Crystal, Space group, Case, expt., Theory, Remark, Result
alpha-iron, -, -, bulk modulus = 168.3 GPa (bcc), DFT (LDA), -, bulk elastic modulus 244 GPa
HfSSe, P2/m, +3% (100) biaxial strain, -, MACE-MPA-0+D3(BJ) (machine-learned potential), -, lowest optical phonon frequency at Γ (imaginary shown as negative) 52.90 cm^-1
TiNb2N3, I4/mmm, -, -, DFT (PBEsol), -, mean atomic volume 10.1 A^3/atom
ordered W0.75Mo0.25, P2/m, +1.5% shear deformation between [001] and [010], -, PET-OMat-S (machine-learned potential), -, strain energy Es 1.477 meV/atom; σ_shear 1.968 GPa
Ta2W2MoC5, C2, under an applied pressure of 8 GPa, -, DFT (PBEsol), -, electronic density of states near the Fermi level (within about 0.2 eV) 0.499 states/eV per atom
Co2OS, P-6m2, -, -, DFT (PBE), doubtful, electronic density of states near the Fermi level (within about 0.2 eV) 0.631 states/eV per atom
ordered Ba0.5Sr0.5ZrO3, Fm-3m, -2.4% (001) biaxial strain, -, DFT (PBEsol), -, electron effective mass 0.46 m_e
ordered Ga0.5Al1.5O3, Cm, -, -, mBJ, -, hole eff. mass (directional harmonic avg.) 4.211 m_e
CdNiV3O10, C2/m, -, -, PBE+U, -, lattice parameter a 20.66 Å; unit cell dimension b 3.615 Å; c 10.71 Å; conventional-cell β 99.50 °
Bi2O3 (bismuth(III) oxide), P-3m1, -, Bi2O3 (P-421c): volume = 16.91 Å³/atom (diffraction), DFT (PBEsol), -, mean atomic volume 15.2 A^3/atom
cubic CsGeI3, Pm-3m, -, CsGeI3 (R3m): band gap = 1.63 eV, GW (G0W0 from PBE), -, calculated lowest direct band-gap energy E_dir 0.776 eV
PdZnPb8, C222, +1.6% (010) biaxial strain, -, DFT (PBEsol), -, lattice parameter a 6.806 Å; unit cell dimension b 11.93 Å; c 6.826 Å; density 10.96 g/cm3; mean nearest-neighbour (NN) spacing 2.895 Å; shortest Pb–X distance (X in the first shell) 2.864 Å
Au2SnPSb, Amm2, -, -, DFT (r2SCAN), -, electronic density of states near the Fermi level (within about 0.2 eV) 0.296 states/eV per atom
ordered Sb2S1.5Te1.5, C2/m, -, -, DFT (LDA), doubtful: it includes the strain energy of another functional's geometry, ΔHf -0.23 eV per atom
t-tellurium, -, -, -, DFT (PBEsol), -, lowest optical phonon frequency at Γ (imaginary shown as negative) 80.04 cm^-1
ZnNi2O4, Fd-3m, -, -, vdW-DF2, -, net magnetization 0.29 Bohr magnetons per atom